{"compound": "Hf2GaZn3", "space_group": "R-3m", "method": "PET-OMAD-S (machine-learned potential)", "remark": "without LO-TO splitting", "highest-frequency Γ mode without LO–TO splitting [cm⁻¹]": 292}
{"compound": "rhombohedral Ga3Al2P3Sb2", "space_group": "R3m", "system": "at the lattice parameters of Ga3Al2P3As2", "method": "HSEsol", "calculated lowest direct bandgap [eV]": 0.653}
{"compound": "trigonal NbVW", "space_group": "P-3m1", "method": "LDA", "atomic volume [Å3/atom]": 15.1}
{"compound": "orthorhombic BeCdO2", "space_group": "Pmc21", "method": "N12", "atomic volume [Å3/atom]": 10.5}
{"compound": "orthorhombic Mg3RhGa2", "space_group": "Immm", "system": "under uniaxial strain of +2% in the [100] direction, other dimensions fixed", "method": "r2SCAN", "remark": "without LO-TO splitting", "highest-frequency Γ mode without LO–TO splitting [cm⁻¹]": 287}
{"compound": "tetragonal RbKMg2P2", "space_group": "P4mm", "method": "PET-OMat-S (machine-learned potential)", "ΔE_f [eV/atom]": -0.64}
{"compound": "MgAg2TiSe4", "space_group": "I-4", "method": "r2SCAN", "atomic volume [Å3/atom]": 26.1}
{"compound": "triclinic Cs2Ag2HfSe3S", "space_group": "P1", "method": "HSE06", "atomic volume [Å3/atom]": 32.3}
{"compound": "monoclinic In2AlGaP3As", "space_group": "Cm", "system": "ε_biax = +0.5% in the (010) plane", "method": "MACE-MPA-0+D3(BJ) (machine-learned potential)", "strain energy per atom [meV atom⁻¹]": 0.552, "average in-plane normal stress (+ tensile, − compressive) [GPa]": 0.742}
{"compound": "Ni3RhAl6", "space_group": "Amm2", "method": "PBEsol", "D(E) averaged from about 0.4 eV below to about 0.4 eV above E_F [states/eV per atom]": 0.350, "VRH shear modulus G [GPa]": 58.30, "E_VRH [GPa]": 155.6, "Γ-point frequency of the computational cell's topmost phonon branch [cm⁻¹]": 396.6, "mixing energy relative to Ni2Al3 and Rh2Al3 in the I4/mmm structure [meV atom⁻¹]": 9.678, "Poisson's ratio from the Hill-averaged bulk and shear moduli": 0.334}
{"compound": "Cu2ZnGeSe2Te2", "space_group": "Fmm2", "system": "on the lattice of Cu2CdGeSe2Te2", "method": "PBEsol", "D(E) averaged from about 0.2 eV below to about 0.2 eV above E_F [states/eV per atom]": 0.137}
{"compound": "monoclinic LaScTa2O8", "space_group": "C2", "system": "ε_biax = -1% in the (100) plane", "method": "PBEsol", "atomic volume [Å3/atom]": 12.1}
{"compound": "trigonal ZrWSSe3", "space_group": "P3m1", "method": "PBEsol", "D(E) averaged from about 0.2 eV below to about 0.2 eV above E_F [states/eV per atom]": 0.310}
{"compound": "Y6Ge3Se2S", "space_group": "C2/m", "system": "-0.75% biaxial strain in the (001) plane", "method": "r2SCAN", "cell length a [Å]": 7.062, "b-axis lattice constant [Å]": 12.23, "cell parameter along the c axis [Å]": 7.175, "D_calc [g/cm^3]": 5.340, "mean nearest-neighbour (NN) spacing [Å]": 2.871, "minimum distance from S to its nearest neighbors [Å]": 2.915}
{"compound": "SiC", "space_group": "P3m1", "system": "-1.5% uniaxial strain along [11-20]", "method": "PBEsol", "remark": "without LO-TO splitting", "highest-frequency Γ mode without LO–TO splitting [cm⁻¹]": 928, "expt.": "unstrained SiC (3C (zinc blende), F-43m): highest zone-centre phonon = 797.5 cm⁻¹ (292 K, FTIR reflectance)"}
{"compound": "hexagonal AuZn2Ge", "space_group": "P63/mmc", "method": "OFR2", "D(E) averaged from about 0.2 eV below to about 0.2 eV above E_F [states/eV per atom]": 0.384}